Computed values

crystal  space group  case  measured  theory  remark  mean electron effective mass [m_e]
Ga2ScBN4  P3m1  on the lattice of Ga2AlBN4  -  optB88-vdW  -  0.60
GaS6Ti2Tl  No. 25  -  -  r2SCAN+rVV10  doubtful  0.85
spinel CdCr2S4  -  +1.5% biaxial strain in the (001) plane  -  DFT (PBE)  -  0.25
O6Si2Ti  No. 21  -  -  DFT (PBEsol)  doubtful  3.17
GeO8Si3  No. 143  -  -  DFT (PBE)  -  0.62
MgS2SeZn2  No. 156  -  -  mBJ  -  0.26
GeO8Zr3  No. 47  -  -  vdW-DF-cx  doubtful  0.99
Li4ClI3  P3m1  -  -  PBEsol+D3(BJ)  -  0.38
O4SiZr  No. 216  at 5 GPa  -  PBE+SOC  -  0.67
wurtzite GaN  P63mc  +2% biaxial strain in the (0001) plane, other dimensions held  unstrained GaN (wurtzite, P63mc): electron mass 0.2 m_e  DFT (PBE)  -  0.14
AgCl6Rb2Sc  No. 123  +1% uniaxial strain along [110]  -  DFT (PBEsol)  doubtful  3.57
Ge3O9Sn2Zr  No. 65  -  -  r2SCAN+rVV10  -  0.67
CuIn2LiSe4  No. 82  -1.5% biaxial strain in the (001) plane  -  MS2  -  0.11
GaIn3P4  No. 8  -  -  DFT (PBE)  -  0.06
CdPbTe2  No. 8  -  -  r2SCAN+rVV10  -  0.86
MoSe3TeW  -  2D sheet, -0.75% uniaxial strain in its plane, at right angles to a shortest lattice vector  -  DFT (PBE)  -  0.50